| Formula | Symmetry | Case | Theory | Remark | Volume per atom [Å^3/atom] | experiment |
|---|---|---|---|---|---|---|
| erniggliite (Tl2As2SnS6) | - | - | SevenNet-0 (machine-learned potential) | - | 27.0 | volume = 25.17 Å³/atom (diffraction) |
| hexagonal CdSe | - | uniaxial strain ∥ [0001]: +1% | PBE | - | 30.0 | unstrained CdSe (P63mc): volume = 28.05 Å³/atom (diffraction) |
| Pb4SSe3 | R-3m, #166 | uniaxial strain ∥ [11-20]: -1% | GFN1-xTB (tight binding) | - | 25.2 | - |
| ZrTi3O8 | P-4m2 | - | r²SCAN | - | 12.2 | - |
| Sn4Cu3Pt | P2/m, #10 | (010) biaxial strain, ε = -2% | PET-OMat-S (machine-learned potential) | - | 19.5 | - |
| HfSe | P-6m2, #187 | - | PBEsol | - | 18.8 | - |
| zinc-blende GaN | F-43m | - | CHGNet 0.3.0 (machine-learned potential) | - | 11.7 | GaN (P63mc): volume = 11.52 Å³/atom (diffraction) |
| Ni2As2S3Se3 | R3, #146 | - | r2SCAN+rVV10 | - | 19.7 | - |
| Ni3TiGeSi3 | Pm, #6 | - | PBEsol | - | 13.0 | - |
| In4Se3S | P-6m2 | - | PBE+D3(BJ) | - | 28.4 | - |
| GaIn3TeSe3 | P3m1, #156 | (0001) biaxial strain, ε = +1.2% | PBE+D3(BJ) | - | 29.8 | - |
| NiPdCoMn | Pmm2, #25 | (010) biaxial strain, ε = -1% | SevenNet-l3i5 (machine-learned potential) | doubtful: it relaxed to a cell whose proportions differ from the given one's by over 8% | 12.2 | - |
| W5TaN6 | Pm, #6 | (001) biaxial strain, ε = +0.8% | PBE | - | 10.6 | - |
| SnZrMn2O6 | R3, #146 | - | LDA+U | - | 11.8 | - |
| NiIrRuSi6 | P3m1, #156 | - | MACE-MPA-0 (machine-learned potential) | - | 14.8 | - |
| Ge2SeTe | P21/m | - | r2SCAN+rVV10 | - | 25.7 | - |
| ZrPb3C4 | Pm | at 3 GPa | PET-OMat-S (machine-learned potential) | - | 16.9 | - |
| cubic BaZrO3 | Pm-3m | -1% uniaxial strain along [111] | RPBE | - | 15.5 | unstrained BaZrO3 (Pm-3m): volume = 14.73 Å³/atom (diffraction) |
| AlNiCo2 | I4/mmm, #139 | - | SevenNet-0 (machine-learned potential) | - | 11.4 | - |
| W4S5Se3 | Cm | Cm order with 45% unlike pairs | GFN1-xTB (tight binding) | - | 17.7 | - |
| TiIrO3 | R-3 | - | PBE | - | 10.9 | - |
| HgZnSeTe | R3m | - | vdW-DF-cx | - | 29.3 | - |
| KRbCl2 | P4/mmm, #123 | uniaxial strain ∥ [100]: +0.5% | PBE | - | 35.3 | - |
| Zn2SSe | P3m1, #156 | uniaxial strain ∥ [11-20]: +1.5% | Stillinger-Weber (force field) | - | 21.5 | - |
| NbGeSiO6 | P2, #3 | - | MACE-MPA-0 (machine-learned potential) | doubtful: it relaxed to a cell whose proportions differ from the given one's by over 8% | 17.8 | - |
| ScNbAs2 | P-6m2 | at 10 GPa | SevenNet-0+D3(BJ) (machine-learned potential) | - | 16.9 | - |
| ZnCdSSe | Pmm2, #25 | (010) biaxial strain, ε = -1% | Stillinger-Weber (force field) | - | 23.4 | - |
| rhombohedral Bi | R-3m, #166 | - | PET-OMat-S (machine-learned potential) | - | 36.7 | volume = 35.38 Å³/atom (diffraction) |
| InSb | P4/mmm, #123 | external pressure of 0.5 GPa | PET-MAD-S 1.6 (machine-learned potential) | - | 28.3 | InSb (F-43m) at ambient pressure: volume = 33.98 Å³/atom (diffraction) |
| TiZr2HfN4 | Pmm2, #25 | uniaxial strain ∥ [100]: +2% | PET-OMat-S (machine-learned potential) | - | 11.6 | - |
| B2NP | P3m1, #156 | (11-20) biaxial strain, ε = -1% | PBE | - | 8.7 | - |
| Sr2MgWO6 | Fm-3m | - | r²SCAN | - | 12.4 | - |